compound & space group & system & method & remark & result & experiment \\
\hline
Y$_3$Sc$_2$AlN$_6$ & Cm & - & PET-MAD-S 1.6 (machine-learned potential) & - & Voigt–Reuss–Hill shear modulus 108.9 GPa; E$_{VRH}$ 263.2 GPa & - \\
Mn$_2$FeCo$_9$ & P4/mmm & - & SevenNet-0 (machine-learned potential) & - & Voigt–Reuss–Hill shear modulus 62.18 GPa; E$_{VRH}$ 161.3 GPa; stiffness matrix element C11 173.1 GPa; stiffness matrix element C12 112.2 GPa; stiffness matrix element C13 110.5 GPa; stiffness matrix element C33 181.2 GPa & - \\
Bi$_3$InSeTe$_5$ & Cm & - & PET-OMAD-S (machine-learned potential) & - & Voigt–Reuss–Hill shear modulus 14.90 GPa; E$_{VRH}$ 38.66 GPa; Poisson's ratio (Voigt–Reuss–Hill average) 0.298; aggregate compressional wave velocity V$_P$ 2.599 km s⁻¹; transverse wave speed c$_T$ in a polycrystalline solid 1.395 km s⁻¹; Debye temperature from elastic constants 146.6 K & - \\
TaNbCN & Cm & - & PET-OMAD-S (machine-learned potential) & - & Voigt–Reuss–Hill shear modulus 166.1 GPa; E$_{VRH}$ 417.4 GPa; Poisson's ratio (Voigt–Reuss–Hill average) 0.257; aggregate compressional wave velocity V$_P$ 6.682 km s⁻¹; transverse wave speed c$_T$ in a polycrystalline solid 3.823 km s⁻¹; Debye temperature from elastic constants 569.4 K & - \\
MgP$_2$W$_2$O$_{10}$ & P1 & - & PET-OMat-S (machine-learned potential) & - & Voigt–Reuss–Hill shear modulus 44.51 GPa; E$_{VRH}$ 113.0 GPa & - \\
In$_3$GaSe$_4$ & Pm & - & PET-MAD-S 1.6+D3(BJ) (machine-learned potential) & - & Voigt–Reuss–Hill shear modulus 17.00 GPa; E$_{VRH}$ 43.15 GPa; Poisson's ratio (Voigt–Reuss–Hill average) 0.269 & - \\
InSc$_4$N$_5$ & R3m & - & SevenNet-0 (machine-learned potential) & - & Voigt–Reuss–Hill shear modulus 47.08 GPa; E$_{VRH}$ 127.1 GPa; stiffness matrix element C11 223.2 GPa; stiffness matrix element C12 112.2 GPa; stiffness matrix element C13 93.50 GPa; stiffness matrix element C33 227.3 GPa & - \\
Al$_2$SiO$_5$ & Cmcm & - & PET-MAD-S 1.6+D3(BJ) (machine-learned potential) & - & Voigt–Reuss–Hill shear modulus 130.5 GPa; E$_{VRH}$ 329.1 GPa; total energy with respect to the P$\bar{1}$ structure 112.9 meV/atom & Al2SiO5 (sillimanite, Pnma): shear modulus = 95.1 GPa (single crystal, Voigt average from single-crystal constants, Brillouin scattering), Young's modulus = 235.9 GPa \\
hexagonal CdSe & - & - & PBEsol & - & Voigt–Reuss–Hill shear modulus 14.83 GPa; E$_{VRH}$ 40.64 GPa; stiffness matrix element C11 72.96 GPa; stiffness matrix element C12 44.63 GPa; stiffness matrix element C13 37.88 GPa & shear modulus = 15.3 GPa, Young's modulus = 50 GPa, C11 = 74 GPa (single crystal, 298 K), C12 = 46.09 GPa (single crystal, 300 K), C13 = 39.3 GPa (hexagonal, point group 6mm, single crystal) \\
zincblende MgO & - & - & PBEsol+U & - & Voigt–Reuss–Hill shear modulus 45.61 GPa; E$_{VRH}$ 121.4 GPa; stiffness matrix element C11 145.7 GPa; stiffness matrix element C12 106.7 GPa; stiffness matrix element C44 79.64 GPa & MgO (Fm-3m): shear modulus = 130 GPa, Young's modulus = 332 GPa (polycrystal) \\
PbZnSSe & P4/mmm & - & MACE-MPA-0 (machine-learned potential) & - & Voigt–Reuss–Hill shear modulus 25.46 GPa; E$_{VRH}$ 66.46 GPa; stiffness matrix element C11 103.6 GPa; stiffness matrix element C12 53.92 GPa; stiffness matrix element C13 29.16 GPa; stiffness matrix element C33 87.33 GPa & - \\
2H-ZnS & - & - & LDA & - & Voigt–Reuss–Hill shear modulus 34.45 GPa; E$_{VRH}$ 90.64 GPa; stiffness matrix element C11 129.4 GPa; stiffness matrix element C12 62.05 GPa; stiffness matrix element C13 50.23 GPa & shear modulus = 33.3 GPa (single crystal), Young's modulus = 87.3 GPa (single crystal), C11 = 122 GPa (single crystal, ultrasonic), C12 = 66.3 GPa, C13 = 50.9 GPa \\
IrPdGeSi & Pm & - & PET-OMat-S (machine-learned potential) & - & Voigt–Reuss–Hill shear modulus 69.31 GPa; E$_{VRH}$ 181.5 GPa & - \\
CaZnCl$_4$ & P2/m & - & SevenNet-0+D3(BJ) (machine-learned potential) & - & Voigt–Reuss–Hill shear modulus 10.30 GPa; E$_{VRH}$ 26.48 GPa; Poisson's ratio (Voigt–Reuss–Hill average) 0.285 & - \\
SnGe & P6$_3$mc & - & GFN1-xTB (tight binding) & - & Voigt–Reuss–Hill shear modulus 23.95 GPa; E$_{VRH}$ 64.01 GPa; stiffness matrix element C11 99.39 GPa; stiffness matrix element C12 51.30 GPa; stiffness matrix element C13 41.90 GPa; stiffness matrix element C33 117.1 GPa & - \\
W$_3$Ag & R$\bar{3}$m & - & EAM (force field) & - & Voigt–Reuss–Hill shear modulus 111.8 GPa; E$_{VRH}$ 293.4 GPa; stiffness matrix element C11 421.7 GPa; stiffness matrix element C12 185.3 GPa; stiffness matrix element C13 172.3 GPa; stiffness matrix element C33 435.6 GPa & - \\
CdHg4S5 & R3m & - & PET-MAD-S 1.6+D3(BJ) (machine-learned potential) & - & Voigt–Reuss–Hill shear modulus 11.22 GPa; E$_{VRH}$ 31.63 GPa; stiffness matrix element C11 78.43 GPa; stiffness matrix element C12 50.56 GPa; stiffness matrix element C13 45.36 GPa; stiffness matrix element C33 82.24 GPa & - \\
RuCoNi & C2/m & - & MACE-MPA-0 (machine-learned potential) & - & Voigt–Reuss–Hill shear modulus 106.0 GPa; E$_{VRH}$ 275.3 GPa; Poisson's ratio (Voigt–Reuss–Hill average) 0.299; aggregate compressional wave velocity V$_P$ 6.061 km s⁻¹; transverse wave speed c$_T$ in a polycrystalline solid 3.248 km s⁻¹; Debye temperature from elastic constants 471.1 K & - \\
CuAlO$_2$ & R3m & - & SevenNet-0 (machine-learned potential) & - & Voigt–Reuss–Hill shear modulus 35.99 GPa; E$_{VRH}$ 98.52 GPa; stiffness matrix element C11 191.0 GPa; stiffness matrix element C12 101.1 GPa; stiffness matrix element C13 91.07 GPa; stiffness matrix element C33 179.1 GPa & - \\
In$_2$PAs & Ima2 & - & MACE-MPA-0 (machine-learned potential) & - & Voigt–Reuss–Hill shear modulus 24.26 GPa; E$_{VRH}$ 64.22 GPa; maximum phonon frequency at Γ (simulation cell) 304.3 1/cm; total energy with respect to the R3m-ordered phase -2.421 meV/atom; Poisson's ratio (Voigt–Reuss–Hill average) 0.324; empirical Vickers hardness estimate 3.663 GPa & - \\
Cd2SnS3 & P-3m1 & - & PBEsol & - & Voigt–Reuss–Hill shear modulus 30.90 GPa; E$_{VRH}$ 81.59 GPa; stiffness matrix element C11 116.3 GPa; stiffness matrix element C12 55.48 GPa; stiffness matrix element C13 57.56 GPa; stiffness matrix element C33 107.0 GPa & - \\
Zr$_2$Nb$_4$C$_3$ & P$\bar{3}$m1 & - & PET-OMat-S (machine-learned potential) & - & Voigt–Reuss–Hill shear modulus 63.30 GPa; E$_{VRH}$ 169.9 GPa; stiffness matrix element C11 334.5 GPa; stiffness matrix element C12 101.2 GPa; stiffness matrix element C13 102.9 GPa; stiffness matrix element C33 329.7 GPa & - \\
MgZnO$_2$ & P3m1 & - & rigid-ion Morse (force field) & - & Voigt–Reuss–Hill shear modulus 34.33 GPa; E$_{VRH}$ 94.87 GPa; total energy with respect to the Cm structure 1.09 meV/atom & - \\
cubic Ba$_2$BiTaO$_6$ & Fm$\bar{3}$m & - & MACE-MPA-0+D3(BJ) (machine-learned potential) & - & Voigt–Reuss–Hill shear modulus 51.61 GPa; E$_{VRH}$ 137.8 GPa; stiffness matrix element C11 259.4 GPa; stiffness matrix element C12 79.30 GPa; stiffness matrix element C44 34.93 GPa; Poisson's ratio (Voigt–Reuss–Hill average) 0.335 & - \\
Nb3CB2 & Amm2 & - & PET-OMAD-S (machine-learned potential) & - & Voigt–Reuss–Hill shear modulus 123.0 GPa; E$_{VRH}$ 312.3 GPa; Poisson's ratio (Voigt–Reuss–Hill average) 0.269; aggregate compressional wave velocity V$_P$ 7.324 km s⁻¹; transverse wave speed c$_T$ in a polycrystalline solid 4.117 km s⁻¹; Debye temperature from elastic constants 597.2 K & - \\
PbSi$_3$C$_3$Sn & P3m1 & - & SevenNet-l3i5 (machine-learned potential) & doubtful: it relaxed to a cell whose proportions differ from the given one's by over 8% & Voigt–Reuss–Hill shear modulus 41.04 GPa; E$_{VRH}$ 108.2 GPa; stiffness matrix element C11 188.5 GPa; stiffness matrix element C12 65.80 GPa; stiffness matrix element C13 56.95 GPa; stiffness matrix element C33 163.2 GPa & - \\
Ga$_3$P$_2$Sb & P3m1 & with the lattice vectors of In$_3$P$_2$Sb & r2SCAN & - & Voigt–Reuss–Hill shear modulus 28.57 GPa; E$_{VRH}$ 57.14 GPa; stiffness matrix element C11 56.68 GPa; stiffness matrix element C12 3.66 GPa; stiffness matrix element C13 -3.22 GPa; stiffness matrix element C33 63.61 GPa & - \\
hcp Sr & - & - & PET-OMAD-S (machine-learned potential) & - & Voigt–Reuss–Hill shear modulus 6.19 GPa; E$_{VRH}$ 15.79 GPa; total energy with respect to the face-centered cubic phase 5.77 meV/atom; Poisson's ratio (Voigt–Reuss–Hill average) 0.276; aggregate compressional wave velocity V$_P$ 2.675 km s⁻¹; transverse wave speed c$_T$ in a polycrystalline solid 1.489 km s⁻¹ & Sr (Fm-3m): shear modulus = 6.03 GPa, Young's modulus = 15.69 GPa (polycrystal, 298 K), longitudinal speed of sound = 2.7 km/s, transverse speed of sound = 1520 m/s; Sr (fcc, Fm-3m): Poisson's ratio = 0.28 (polycrystal) \\
Cs2OsCl3Br3 & Fmm2 & - & MACE-MPA-0 (machine-learned potential) & - & Voigt–Reuss–Hill shear modulus 4.06 GPa; E$_{VRH}$ 10.44 GPa & - \\
HfSiC$_2$ & Cm & - & SevenNet-0 (machine-learned potential) & - & Voigt–Reuss–Hill shear modulus 64.91 GPa; E$_{VRH}$ 174.1 GPa; Poisson's ratio (Voigt–Reuss–Hill average) 0.341; aggregate compressional wave velocity V$_P$ 5.905 km s⁻¹; transverse wave speed c$_T$ in a polycrystalline solid 2.901 km s⁻¹; Debye temperature from elastic constants 418.9 K & - \\
SnSi$_7$ & P$\bar{4}$m2 & with the lattice vectors of GeSi$_7$ & GFN1-xTB (tight binding) & - & Voigt–Reuss–Hill shear modulus 35.27 GPa; E$_{VRH}$ 94.65 GPa; stiffness matrix element C11 157.3 GPa; stiffness matrix element C12 58.48 GPa; stiffness matrix element C13 82.32 GPa; stiffness matrix element C33 137.1 GPa & - \\
AuInSTe & R3m & - & PET-OMAD-S (machine-learned potential) & - & Voigt–Reuss–Hill shear modulus 9.03 GPa; E$_{VRH}$ 25.42 GPa; stiffness matrix element C11 83.12 GPa; stiffness matrix element C12 56.05 GPa; stiffness matrix element C13 23.18 GPa; stiffness matrix element C33 59.68 GPa & - \\